Computed values

When cubic vanadium (space group #223) is calculated with r2SCAN, the average volume per atom is 13.6 A^3/atom. In the lab, V (Im-3m) shows a volume of 13.78 Å³/atom (diffraction).
We ran PBEsol on tetragonal Ga1 Ge1 Ti4 (space group #123) and found that its average volume per atom is 15.7 A^3/atom.
We ran r2SCAN on D022 vanadium trialuminide (biaxial ε∥ = -0.5%, (110) plane) and found that its average volume per atom is 14.3 A^3/atom.
We ran r2SCAN on orthorhombic Be1 Cd1 Hg1 Se3 (space group #44) and found that its average volume per atom is 24.7 A^3/atom.
When Zn4SnGeO8 (space group C2/m) is calculated with LDA, the average volume per atom is 10.7 A^3/atom.
We ran SevenNet-l3i5 (machine-learned potential) on monoclinic ordered Mg₂Pd₃Sb₀.₅As₀.₅ (space group #12) and found that its average volume per atom is 16.5 A^3/atom.
When rhombohedral As4 Ga3 In2 N1 (space group #160) (biaxial ε∥ = +2%, (0001) plane) is calculated with PET-OMat-S (machine-learned potential), the average volume per atom is 24.0 A^3/atom.
When Li4AgCl5 (space group R3m) (+1% uniaxial strain along [1-100]) is calculated with r2SCAN, the average volume per atom is 21.6 A^3/atom.
We ran PBEsol on Cu2CdHfSe2Te2 (space group Fmm2) and found that its average volume per atom is 26.2 A^3/atom.
When monoclinic Ba1 La1 Te2 (space group #12) is calculated with r2SCAN+SOC, the average volume per atom is 38.3 A^3/atom.
We ran PBEsol on trigonal Au2 Cu1 Pt3 (space group #164) and found that its average volume per atom is 15.1 A^3/atom.
We ran PBEsol on InSn (space group P-6m2) and found that its average volume per atom is 26.0 A^3/atom.
When Rh5Pt (space group P4/mmm) is calculated with PBEsol, the average volume per atom is 13.8 A^3/atom.
We ran HSE06+D3(BJ) on Zr2SnSSe5 (space group P3m1) and found that its average volume per atom is 23.7 A^3/atom.
We ran SevenNet-0 (machine-learned potential) on hexagonal Lu1 N4 Sc3 (space group #187) and found that its average volume per atom is 14.1 A^3/atom.
We ran r2SCAN on Ga2STe2 (space group Imm2) (at 6 GPa) and found that its average volume per atom is 25.1 A^3/atom.
We ran PBEsol on tetragonal ordered Sc₀.₅In₀.₅N (space group #129) and found that its average volume per atom is 11.8 A^3/atom.
When tetragonal Ag3 F1 H2 (space group #139) is calculated with vdW-DF, the average volume per atom is 14.4 A^3/atom.
When orthorhombic ordered Ba₀.₅Sr₀.₅O₂ (space group #65) is calculated with PBEsol, the average volume per atom is 15.0 A^3/atom.
We ran r2SCAN on rhombohedral O3 Sb1 Sr1 (space group #148) and found that its average volume per atom is 14.4 A^3/atom.
When CsCdTlCl6 (space group P312) (-1.5% biaxial strain in the (0001) plane) is calculated with PBEsol, the average volume per atom is 33.5 A^3/atom.
When FeCo2PdN (space group P4/mmm) is calculated with HSE06, the average volume per atom is 11.5 A^3/atom.
We ran rVV10 on trigonal ordered W₀.₇₅Mo₀.₂₅S₁.₂₅Se₀.₇₅ (space group #156) (+0.8% [112̄0] uniaxial strain) and found that its average volume per atom is 19.7 A^3/atom.
We ran r2SCAN on rhombohedral Bi1 Cs1 F6 K2 (space group #146) (at p = 1.5 GPa) and found that its average volume per atom is 20.3 A^3/atom.
When Ta2NbRu6Pt3 (space group C2/m) is calculated with HSE06, the average volume per atom is 14.6 A^3/atom.
When tetragonal Ag3 Au1 Ni2 (space group #123) is calculated with PBEsol, the average volume per atom is 14.6 A^3/atom.
We ran LDA on hexagonal Mg1 Rh5 (space group #189) (biaxial ε∥ = +2%, (0001) plane) and found that its average volume per atom is 13.9 A^3/atom.
When Pb2SiGe3 (space group Imm2) is calculated with SevenNet-l3i5 (machine-learned potential), the average volume per atom is 29.1 A^3/atom.
When YVSe4 (space group I41/a) is calculated with AM05, the average volume per atom is 24.5 A^3/atom.
When monoclinic Ge2 Ru1 (space group #12) (+1% [100] uniaxial strain) is calculated with mBEEF, the average volume per atom is 15.3 A^3/atom.
We ran LDA on rhombohedral Al1 Ga2 Lu1 O6 (space group #148) and found that its average volume per atom is 10.5 A^3/atom.
When trigonal ordered Zr₁.₅Ti₀.₅NbN₃ (space group #156) is calculated with MACE-MPA-0 (machine-learned potential), the average volume per atom is 11.2 A^3/atom.